With r2SCAN+rVV10, we obtain for La5As4Te (space group Immm) a bulk modulus of 70 GPa. Calculations on CuPt-type PdAg with r2SCAN+rVV10 yield a bulk modulus of 153 GPa. Calculations on ZrTi7N8 (space group Fm-3m) with r²SCAN yield a bulk modulus of 289 GPa. With PBEsol, we obtain for SrPt3Cu2 (space group P6/mmm) a bulk modulus of 155 GPa. Calculations on ZnWO4 (space group P2/c) with r²SCAN yield a bulk modulus of 161 GPa. Measurements on it find a bulk modulus of 153 GPa (ultrasonic velocities). Calculations on MgHgSe<sub>2</sub> (space group I-42d, No. 122) with r2SCAN+rVV10 yield a bulk modulus of 52 GPa. Calculations on AuSbO<sub>3</sub> (space group C2/m, No. 12) with r²SCAN yield a bulk modulus of 77 GPa. Calculations on LaZn2PN4 (space group I-42m) with r²SCAN yield a bulk modulus of 165 GPa. With r²SCAN, we obtain for KBa<sub>7</sub>W<sub>8</sub>O<sub>32</sub> (space group I-4, No. 82) a bulk modulus of 57 GPa. Calculations on zircon-type LuPO<sub>4</sub> with r²SCAN yield a bulk modulus of 162 GPa. Experiment gives it a bulk modulus of 169.3 GPa (Hill average of elastic constants measured by Brillouin scattering). With r²SCAN, we obtain for Be31NiO32 (space group Fmm2) a bulk modulus of 209 GPa. With r2SCAN+rVV10, we obtain for GaZr<sub>4</sub>Se<sub>8</sub> (space group R-3m, No. 166) a bulk modulus of 29 GPa. Calculations on HfCo2B2 (space group I4/mmm) with r²SCAN yield a bulk modulus of 263 GPa. With r²SCAN, we obtain for W<sub>2</sub>Fe<sub>3</sub>Si (space group P6<sub>3</sub>/mmc, No. 194) a bulk modulus of 237 GPa. Calculations on NiSbS<sub>3</sub> (space group C2/m, No. 12) with r2SCAN+rVV10 yield a bulk modulus of 52 GPa. Calculations on Ta<sub>4</sub>Fe<sub>4</sub>Si<sub>7</sub> (space group I4/mmm, No. 139) with r²SCAN yield a bulk modulus of 207 GPa. Calculations on Hf<sub>4</sub>MnN<sub>2</sub> (space group Cmcm, No. 63) with r²SCAN yield a bulk modulus of 176 GPa. Calculations on Ca2GdO3 (space group P-3m1) with r²SCAN yield a bulk modulus of 129 GPa. Calculations on Mg<sub>9</sub>Sn<sub>5</sub> (space group P6<sub>3</sub>/m, No. 176) with r²SCAN yield a bulk modulus of 49 GPa. With r2SCAN+rVV10, we obtain for CdSbP (space group C2, No. 5) a bulk modulus of 41 GPa. With r2SCAN+rVV10, we obtain for Bi24MoSb7Te48 (space group Cm) a bulk modulus of 26 GPa. With r2SCAN+rVV10, we obtain for La<sub>4</sub>AsTe<sub>7</sub> (space group P-4m2, No. 115) a bulk modulus of 61 GPa. With r²SCAN, we obtain for Ca<sub>8</sub>In<sub>3</sub> (space group P-1, No. 2) a bulk modulus of 27 GPa. With r2SCAN+rVV10, we obtain for K<sub>4</sub>SnCl<sub>6</sub> (space group R-3c, No. 167) a bulk modulus of 19 GPa. With r2SCAN+rVV10, we obtain for Na<sub>2</sub>ZnSiO<sub>4</sub> (space group Pc, No. 7) a bulk modulus of 87 GPa. With r²SCAN, we obtain for SrTm<sub>7</sub>Ta<sub>8</sub>C<sub>16</sub> (space group P-1, No. 2) a bulk modulus of 218 GPa. With r2SCAN+rVV10, we obtain for Cu2GaAlO4 (space group P2/m) a bulk modulus of 186 GPa. With r2SCAN+rVV10, we obtain for ScAuSi (space group P-6m2, No. 187) a bulk modulus of 129 GPa. With r2SCAN+rVV10, we obtain for beta-SbBr<sub>3</sub> a bulk modulus of 11 GPa. Calculations on LiTiCoGe (space group F-43m) with PBEsol yield a bulk modulus of 153 GPa. Calculations on K24Ag7MgF48 (space group P-1) with r²SCAN yield a bulk modulus of 33 GPa. Calculations on TiW3 (space group Fm-3m) with PBEsol yield a bulk modulus of 266 GPa.